Ta2Rb3AsS11 in Cc, #9 was studied in GGA-PBE, where its ΔHf equals -0.85 eV/atom. Within r²SCAN0, Dy2S3 (dysprosium(III) sulfide) in Pnma, #62 is found to have a ΔHf of -2.50 eV/atom. CeNaP2Se6 in P21/c, #14 was studied in r²SCAN+D4, where its ΔHf equals -0.93 eV/atom. Within r²SCAN, Ga3Nd3Ge2O10S3 in P-62c, #190 is found to have a ΔHf of -2.35 eV/atom. Within revPBE, CuAl2-type NiZr2 is found to have a ΔHf of -0.33 eV/atom. In experiments on it, the formation enthalpy is -93.61 kJ/mol (298 K, direct synthesis calorimetry). Within MS2, rocksalt thulium arsenide in Fm-3m, #225 is found to have a ΔHf of -1.57 eV/atom. Experiment gives it a formation enthalpy of -72.8 kcal/mol (NaCl structure). tetragonal AIS was studied in BEEF-vdW, where its ΔHf equals -0.45 eV/atom. Within r²SCAN, CsCl-type InPd is found to have a ΔHf of -0.57 eV/atom. Experimentally, InPd (Pm-3m) has a formation enthalpy of -122.8 kJ/mol (powder, 320 K, liquid-tin solution calorimetry).